{"compound": "Pt6AgAu", "space_group": "P4/mmm, tetragonal", "system": "biaxially strained by -1.5% in the (001) plane", "method": "EAM (force field)", "elastic strain energy [meV/atom]": 4.360, "half-trace of the in-plane stress tensor (compression negative) [GPa]": -3.076}
{"compound": "Sc5Co", "space_group": "C2/m, monoclinic", "system": "biaxially strained by +0.5% in the (001) plane", "method": "DFT (PBEsol)", "DOS near EF (about ±0.2 eV) [states/eV per atom]": 1.307, "elastic strain energy [meV/atom]": 0.340, "half-trace of the in-plane stress tensor (compression negative) [GPa]": 0.664}
{"compound": "delafossite copper(I) aluminate", "space_group": "R-3m, rhombohedral", "system": "under uniaxial strain of +3% in the [1-100] direction", "method": "HSE06 hybrid DFT", "remark": "doubtful: the result may have an error that comes from the set-up or the analysis", "theoretical lowest direct band-gap energy E_dir [eV]": 4.003, "tension-positive uniaxial stress [GPa]": 7.413}
{"compound": "C2H4N2Se2", "space_group": "P2_1/c, monoclinic", "method": "rVV10", "mh* (harmonic average over directions) [m_e]": 1.225}
{"compound": "Ta3W3Mo2", "space_group": "Immm, orthorhombic", "system": "under uniaxial strain of +2.4% in the [001] direction", "method": "WC", "DOS near EF (about ±0.2 eV) [states/eV per atom]": 0.494}
{"compound": "ZrNbN", "space_group": "P4/nmm, tetragonal", "method": "PBEsol+DMFT", "largest long-lived d-shell local moment in the paramagnetic state [μ_B]": 0.107, "max. d-shell μ_inst [μ_B]": 1.709, "ratio of the quasiparticle effective mass to the band mass": 1.070}
{"compound": "ordered Na0.75Li0.25AlC", "space_group": "P-6m2, hexagonal", "method": "DFT (PBEsol)", "DOS near EF (about ±0.4 eV) [states/eV per atom]": 0.095}
{"compound": "TeAs2", "space_group": "P-3m1, trigonal", "method": "PET-MAD-S 1.6+D3(BJ) (machine-learned potential)", "formation enthalpy [eV atom⁻¹]": 0.04}
{"compound": "chalcopyrite-type zinc silicon diphosphide", "system": "biaxially strained by -1.6% in the (110) plane", "method": "N12", "mh* (harmonic average over directions) [m_e]": 0.306, "elastic strain energy [meV/atom]": 6.475, "half-trace of the in-plane stress tensor (compression negative) [GPa]": -3.400, "lab value": "unstrained ZnSiP2 (I-42d): hole mass = 0.4 m_e"}
{"compound": "Ba3Sc2HfO9", "space_group": "P-3m1", "method": "rMS-RPBEl", "theoretical energy gap [eV]": 0.00}
{"compound": "ordered CdSe0.2Te0.8", "space_group": "I-4, tetragonal", "method": "DFT (PBEsol)", "wavenumber of the lowest-lying optical phonon at the Brillouin zone centre (negative if imaginary) [1/cm]": 40.10}
{"compound": "MgLa2TiO6", "space_group": "R-3, rhombohedral", "method": "r2SCAN0", "theoretical lowest direct band-gap energy E_dir [eV]": 6.088}
{"compound": "Mg2Pd2TeSeO12", "space_group": "C2, monoclinic", "method": "r2SCAN+rVV10", "electron band mass [m_e]": 1.82}
{"compound": "RhCo2Ir2Al5", "space_group": "P4/mmm, tetragonal", "method": "DFT (PBEsol)", "remark": "without LO-TO splitting", "highest phonon wavenumber at q = 0 (without LO–TO splitting) [1/cm]": 447}
{"compound": "Be2Ge2PSbAs2", "space_group": "P1", "system": "P1 order with 58% unlike pairs", "method": "r2SCAN meta-GGA", "formation enthalpy [eV atom⁻¹]": -0.15}
{"compound": "SrCu3Al2", "space_group": "P6/mmm, hexagonal", "method": "PBEsol+D3(BJ)", "theoretical energy gap [eV]": 0.00}
{"compound": "Hf3NbO8", "space_group": "Cmmm, orthorhombic", "system": "under uniaxial strain of -1% in the [001] direction", "method": "r2SCAN meta-GGA", "remark": "doubtful: a missing or small moment may come from starting with too little spin, or none", "theoretical energy gap [eV]": 0.00}
{"compound": "Zr6PdSn", "space_group": "P3, trigonal", "method": "DFT (PBEsol)", "DOS near EF (about ±0.4 eV) [states/eV per atom]": 0.946}
{"compound": "ordered InP0.4As0.6", "space_group": "I-4m2, tetragonal", "method": "B3PW91", "theoretical lowest direct band-gap energy E_dir [eV]": 0.807, "lab value": "InP0.4As0.6 (alloy, F-43m): band gap = 0.79 eV (film, 77 K, photoluminescence)"}
{"compound": "TiAl2", "space_group": "Pmmn, orthorhombic", "system": "biaxially strained by -0.75% in the (001) plane", "method": "DFT (PBEsol)", "DOS near EF (about ±0.2 eV) [states/eV per atom]": 0.724, "elastic strain energy [meV/atom]": 1.290, "half-trace of the in-plane stress tensor (compression negative) [GPa]": -1.454}
{"compound": "TiBi2RuO6", "space_group": "R3, rhombohedral", "method": "HSE06 hybrid DFT", "atomic volume [A^3/atom]": 12.2}
{"compound": "La2FeHgO6", "space_group": "R-3, rhombohedral", "method": "PET-OMat-S (machine-learned potential)", "wavenumber of the lowest-lying optical phonon at the Brillouin zone centre (negative if imaginary) [1/cm]": 94.87}
{"compound": "PdZnO2", "space_group": "R-3m, rhombohedral", "system": "strained +5.4% in shear between [1-100] and [0001]", "method": "r2SCAN meta-GGA", "nearest-neighbor distance averaged over all atoms [Å]": 1.951, "shortest O–neighbor distance in the first coordination shell [Å]": 1.928, "longest O–X distance (X = first-shell neighbor) [Å]": 2.065}
{"compound": "A15 V3Ir", "system": "strained +3% in shear between [110] and [001]", "method": "PET-MAD-S 1.6 (machine-learned potential)", "elastic strain energy [meV/atom]": 4.447, "tangential stress [GPa]": 3.549}
{"compound": "NaLiZnO2", "space_group": "P3m1, trigonal", "system": "uniaxial ε_[0001] = -3.6%, ε⊥ = 0", "method": "TASK", "theoretical lowest direct band-gap energy E_dir [eV]": 3.514}
{"compound": "V2PdAu", "space_group": "P4/mmm, tetragonal", "method": "DFT-LDA", "Debye temperature from elastic constants [K]": 397.9}
{"compound": "Fe3Pt5CoNi", "space_group": "Pm", "method": "EAM (force field)", "atomic volume [A^3/atom]": 12.8}
{"compound": "Mg5Cd", "space_group": "Amm2", "method": "WC", "remark": "doubtful", "DOS near EF (about ±0.2 eV) [states/eV per atom]": 0.346}
{"compound": "Fe2PtCo2NiGa2", "space_group": "P-4m2, tetragonal", "method": "DFT (PBEsol)", "wavenumber of the lowest-lying optical phonon at the Brillouin zone centre (negative if imaginary) [1/cm]": 106.7}
{"compound": "MoCu3S4", "space_group": "Imm2, orthorhombic", "method": "SevenNet-0 (machine-learned potential)", "Hill shear modulus [GPa]": 12.98, "aggregate Young's modulus Y (VRH) [GPa]": 34.28, "highest phonon frequency at q = 0 for the cell used in the calculation [1/cm]": 422.1, "energy per atom referenced to the P-43m atomic arrangement [meV/atom]": 165.9, "Poisson's ratio (Hill)": 0.321, "longitudinal sound speed in the polycrystalline material [km s⁻¹]": 3.366}
{"compound": "ordered Ga0.5Al0.5P0.5As0.5", "space_group": "Pmm2, orthorhombic", "system": "external pressure of 1.5 GPa", "method": "evGW0@r2SCAN", "theoretical energy gap [eV]": 1.92}
{"compound": "Ni2Al3", "space_group": "I4/mmm, tetragonal", "system": "under uniaxial strain of -1.2% in the [100] direction", "method": "r2SCAN meta-GGA", "DOS near EF (about ±0.2 eV) [states/eV per atom]": 0.248, "elastic strain energy [meV/atom]": 0.398, "tension-positive uniaxial stress [GPa]": -0.761}